| Compound | Symmetry | Case | Method | Result | lab value |
|---|---|---|---|---|---|
| SbI4 | P-43m | - | r²SCAN+rVV10 | crystal density 4.88 g/cc; energy relative to competing phases 152 meV per atom; E_coh per atom 1.86 eV per atom; density of states at the Fermi level 0.42 per eV per atom | - |
| Ba3BiC3H3TeIF6 | P3 | - | rev-vdW-DF2 | volume 19 Å^3/atom | - |
| Rb2Mo3O9(SeO3) | P31c | - | r²SCAN, static, by perturbation theory | static Kurtz–Perry effective NLO coefficient d_KP 7.58 pm/V; max. static d_eff (all polarizations parallel) 10.39 pm/V | - |
| Sc4Zr5 | P-6m2 | - | r²SCAN | magnetic moment per atom 0.0 μB/atom | - |
| CsAgCdTe2 | Pnma | temperature: 300 | Boltzmann equation in r²SCAN+rVV10 | r2SCAN Boltzmann-equation mean phonon linewidth relative to frequency at 300 K 8.59 % | - |
| Li2BaGeS4 | I-42m | - | r²SCAN | volume 23 Å^3/atom | - |
| Na3Ag2AuS3 | Fddd | - | r²SCANh | calculated minimum direct band gap 3.09 eV; calculated electronic band gap E_g with SOC included 3.01 eV; crystal density 4.63 g/cc; energy relative to competing phases 0 meV per atom | - |
| TbPdSn | Pnma | - | r²SCAN | volume 22 Å^3/atom | - |
| NiTi2O5 | Cmcm | - | r²SCAN+U | formation energy per atom -2.8 eV per atom | - |
| Fe6Si6H | P3 | - | r²SCAN | magnetic moment per atom 0.4 μB/atom | - |
| infinite-layer CaCuO2 | - | - | r²SCAN+U+rVV10 | G 77 GPa; Young's modulus of elasticity 196 GPa | - |
| FeNi2BeB2 (113) | Fmm2 | - | r²SCAN | E_surf 2.4 J/m2 | - |
| Mg4InGa3Sb4Se4 | Pm | - | Kwant, on bands from HSE06 with spin-orbit coupling | peak tunnelling current density under forward bias 4.9 log₁₀ of A/cm²; zero-bias specific tunnel resistance -6.3 log₁₀ of Ω cm²; J_tunnel at 0.3 V reverse bias 6.2 log₁₀ of A/cm² | - |
| Cs2NaInAs2 | Ibam | - | HSE | calculated electronic band gap 1.6 eV | - |
| Tl2HgS2 | P-1 | - | r²SCAN+rVV10 | calculated electronic band gap 1.1 eV | - |
| Sr2FeTiO6 | Fm-3m | - | r²SCAN, from the optical spectrum | plasma frequency of the Drude term 2.64 eV | - |
| CsCu3Se3 | P63/mcm | - | r²SCAN+rVV10 | magnetic moment per atom 0.0 μB/atom | - |
| Ti4SiN3 | P-3m1 | - | linear response in r²SCAN | λ_e-ph 0.58 | - |
| CdCl2 | R-3m | temperature: 300 | Boltzmann equation in r²SCAN+rVV10 | average κ_L at 300 K (BTE, r2SCAN) 2.78 W/m·K; κ_lat along the lowest-conductivity axis (T = 300 K, r2SCAN+rVV10) 0.94 W/m·K; highest-to-lowest directional ratio of lattice thermal conductivity κ_l at 300 K obtained by solving the BTE with r2SCAN force constants 3.94; mean relative phonon linewidth at 300 K (dispersion-corrected r2SCAN) 4.6 %; Wigner coherence term as a fraction of the total lattice thermal conductivity at 300 K (r2SCAN, Boltzmann transport) 4.55 % | - |
| Cu2TiO4 | I4_1/a | - | r²SCAN+U | crystal density 6.04 g/cc; energy relative to competing phases 145 meV per atom | - |
| Co9SnGe8 | P-6m2 | spin-orbit: if heavy | the Boltzmann equation for a metal (r²SCAN, scaled by Ziman's formula, with PBEsol's spin-orbit correction) | Ziman resistivity ρ_e-ph at T = 77 K (r²SCAN plus SOC correction, if any) 1.46 μΩ·cm | - |
| TlScTe2 (10-14) | R-3m | - | r²SCAN | E_surf 0.3 J/m2 | - |
| CaGa4As4 | P-3m1 | - | r²SCAN | direction-averaged CLTE at 300 K (full QHA with r2SCAN) 9.5 ppm/°C; r²SCAN fraction of the positive part of CTE(300 K) compensated by modes with γ_i < 0 3 % | - |
| TaC | P6_3/mmc | - | r²SCAN | volume 11 Å^3/atom | TaC (Fm-3m): volume = 11.04 Å³/atom (diffraction) |
| Pb3O2Br2 | Pnma | - | r²SCAN+rVV10 | crystal density 7.68 g/cc; energy relative to competing phases -21 meV per atom; E_coh per atom 3.83 eV per atom | - |
| BeO | P6_3mc | - | HSE | calculated electronic band gap 9.6 eV | BeO (wurtzite, P63mc): band gap = 10.6 eV |
| ScPtBe | Cmcm | - | r²SCAN | unscreened plasma frequency ω_p from the r²SCAN functional 5.06 eV; 300 K resistivity of 8-nm-wide square nanowires calculated with the r²SCAN functional 20.5 μΩ·cm; phonon contribution to the resistivity at 77 K (Ziman formula, r2SCAN meta-GGA) 3.40 μΩ·cm; electron transport lifetime τ_tr at 300 K (Drude model, r2SCAN) 8.0 fs; r2SCAN relative temperature coefficient of the electron-phonon resistivity, d(ln ρ)/dT, at 300 K 0.384 % per K; electrical resistivity anisotropy ratio (max/min) 3.29 | - |
| Zr8C2N3 | C2/m | - | r²SCAN | phonon contribution to the resistivity at T = 300 K along the best-conducting axis 57.58 μΩ·cm | - |
| Sc2ZrN3 | Immm | - | r²SCAN+rVV10 | difference in %R between polarizations (λ = 633 nm) 23 points | - |
| Pt2IrTeSe5 | P2/m | - | r²SCAN | K_0 54 GPa | - |
| BaGa2Al2Se7 | Pmn2_1 | temperature: 300 | Boltzmann equation in r²SCAN | average κ_L at 300 K (BTE, r2SCAN) 0.78 W/m·K; lattice thermal conductivity along the least conductive direction at 300 K (BTE, r2SCAN) 0.55 W/m·K; highest-to-lowest directional ratio of lattice thermal conductivity κ_l at 300 K obtained by solving the BTE with r2SCAN force constants 1.72; mean relative phonon linewidth at 300 K (r2SCAN) 2.4 %; wave-like tunneling fraction of the lattice thermal conductivity at 300 K calculated with r2SCAN 18 % | - |
| ordered Mg0.5Zn0.5Se (010) | Pmn2_1 | - | r²SCAN+rVV10 | E_surf 0.5 J/m2 | - |